Task: estimate the PBE0 result for Cs₂CuAuCl₆ in I4/mmm.
Answer: calculated smallest direct gap 2.045 eV

As measured, unstrained InSe (rhombohedral, R3m) has a smallest direct gap of 1.35 eV.
Task: estimate the TASK result for γ-InSe (-3% uniaxial strain along [1-100], other dimensions held).
Answer: calculated smallest direct gap 1.821 eV

In the lab, BP (F-43m) shows a smallest direct gap of 4.25 eV (film, photo- and electroreflectance).
Q: What does GW (G0W0 from r²SCAN) give for wurtzite BP in P6₃mc (-1.2% uniaxial strain along [0001])?
A: The calculated smallest direct gap is 3.668 eV.

Task: estimate the GFN1-xTB (tight binding) result for B3N2P in I-4m2 (+1.5% biaxial strain in the (110) plane).
Answer: calculated smallest direct gap 3.745 eV

Task: estimate the RS-DDH result for MgZn₂Se₃ in I-4m2 (-2% biaxial strain in the (001) plane).
Answer: calculated smallest direct gap 2.858 eV

As measured, WSSe (alloy, P63/mmc) has an optical gap of 1.77 eV (1 layer, micro-photoluminescence peak).
Q: What does HSE06+D3(BJ) give for WSSe in P-3m1 (-2.4% biaxial strain in the (0001) plane, other dimensions held)?
A: The calculated smallest direct gap is 2.500 eV.

Q: What does HSE12s give for HgIn₄As₄S in R3m (on the lattice of HgIn4P4S)?
A: The calculated smallest direct gap is 0.718 eV.

As measured, ZrO2 (monoclinic, P21/c) at ambient pressure has a smallest direct gap of 5.3 eV (electron energy loss spectroscopy).
Task: estimate the HSEsol result for rutile-type ZrO₂ in P4₂/mnm (at 4 GPa).
Answer: calculated smallest direct gap 5.297 eV

Task: estimate the DFT-PBEsol result for Cu2Ga2SeSTe2 in C2.
Answer: calculated smallest direct gap 0.210 eV

Experiment gives unstrained KGaSnS4 (cubic, Pa-3) a band gap of 2.1 eV.
Q: What does DFT (LDA) give for KGaSnS₄ in I-4 (+1.5% biaxial strain in the (001) plane)?
A: The calculated smallest direct gap is 2.319 eV.

Task: estimate the hybrid DFT (HSE06) result for Ca₂BiSbO₆ in C2/m.
Answer: calculated smallest direct gap 4.122 eV

Q: What does HSEsol give for K₃In₂I₅ in C2/m?
A: The calculated smallest direct gap is 3.089 eV.

Q: What does DFT-PBEsol give for CdCN₂ in R-3m?
A: The calculated smallest direct gap is 2.370 eV.

Task: estimate the DFT-PBEsol result for ScAuF₄ in P4/mmm.
Answer: calculated smallest direct gap 0.917 eV

Task: estimate the r²SCAN0 result for InSbS₄ in P2/m (-0.5% uniaxial strain along [010]).
Answer: calculated smallest direct gap 2.472 eV

Q: What does hybrid DFT (HSE06) give for AgInC₄N₄ in P-43m (at 6 GPa)?
A: The calculated smallest direct gap is 5.603 eV.

Experiment gives unstrained WO3 (P21/c) a smallest direct gap of 3.5 eV (direct optical gap, photoelectrochemical).
Q: What does hybrid DFT (HSE06) give for monoclinic WO₃ in P2₁/c (-3% uniaxial strain along [100], other dimensions held)?
A: The calculated smallest direct gap is 3.167 eV.

Q: What does evGW0@PBEsol give for Ga₃BP₃Sb in Amm2?
A: The calculated smallest direct gap is 1.474 eV.

Task: estimate the B3LYP+SOC result for Al2Ge2O7 in C2/m.
Answer: calculated smallest direct gap 6.067 eV

Q: What does evGW0@r²SCAN give for Ca2PF in Pmmn (+1% biaxial strain in the (001) plane)?
A: The calculated smallest direct gap is 2.718 eV.

Q: What does DD-r²SCANH give for Rb₃SbSe₄ in I-43m?
A: The calculated smallest direct gap is 3.532 eV.

Task: estimate the DFT (LDA) result for Rb₂KIrCl₆ in I4/m.
Answer: calculated smallest direct gap 1.990 eV

Q: What does TASK give for Zn₅S₂SeTe₂ in Cm?
A: The calculated smallest direct gap is 2.376 eV.

Q: What does M11-L give for NaCaCoH₆ in F-43m?
A: The calculated smallest direct gap is 3.907 eV.